Calculated properties

r2SCAN run on Ag3VO4 (space group P-43n) finished: ΔE_f = -1.23 eV/atom
r2SCAN run on MnAl2B (space group Cmcm), (010) surface plane, slab: large finished: E_ads(H) from r2SCAN = -0.06 eV, E_ads(N) from r2SCAN = -1.79 eV, E_ads(H) − E_ads(N) (r2SCAN) = 1.73 eV
a learned potential, on slabs that it relaxed and DFT didn't run on Ba2YNbO6 (space group Fm-3m) finished: average surface energy of the equilibrium crystal shape from slabs relaxed with a machine-learned potential rather than DFT = 1.34 J/m2, fractional contribution of the dominant facet family to the Wulff surface area, using MLFF-relaxed rather than DFT-relaxed slabs = 60 %, flatness of the equilibrium crystal shape from slabs relaxed with a machine-learning potential rather than DFT = 1, Wulff shape elongation (MLIP-relaxed slabs, no DFT relaxation) = 1, sphericity of the equilibrium crystal shape from slabs relaxed with a machine-learning potential rather than DFT = 0.93
r2SCAN+rVV10 run on Os3Ge3As4 (space group R-3m), spin polarization neglected finished: average volume per atom = 16.6 A^3/atom
HSE06 run on ordered Mg0.25Zn0.75O (space group Pmn21) finished: average volume per atom = 11.9 A^3/atom
r2SCAN+U run on Ba2TaMoO6 (space group Fm-3m) finished: ΔE_f = -3.11 eV/atom
r2SCAN run on Pt2NiAl (space group P4/mmm), (101) surface plane finished: workfunction = 4.67 eV
r2SCAN run on Gd2O3 (space group Cmce) finished: average volume per atom = 14.3 A^3/atom; vs lab value: Gd2O3 (Ia-3): volume 15.70 Å³/atom (diffraction)
r2SCAN run on TaNiPd4Au4 (space group Cmmm), (010) surface plane, spin polarization neglected finished: surface formation energy = 0.86 J/m2
r2SCAN run on Sr2ThSi4O12 (space group P4/nbm), (111) surface plane finished: surface formation energy = 1.39 J/m2
r2SCAN run on Ti6RuTe2 (space group P-62m) finished: shear modulus μ = 59 GPa, elastic modulus (E) = 153 GPa
HSE06 run on Li2SrSiO4 (space group I-42m) finished: total magnetic moment per atom = 0.00 μB per atom
r2SCAN run on ErRh3Si2 (space group Imma), (010) surface plane finished: surface formation energy = 2.07 J/m2
r2SCAN+rVV10 run on Li2CO3·H2O (space group P21/c) finished: B_0 = 46 GPa
r2SCAN run on Sr15W8PoO40 (space group P1) finished: ΔE_f = -2.85 eV/atom
r2SCAN run on U4Zr5C9 (space group I4/mmm), (001) surface finished: surface formation energy = 1.47 J/m2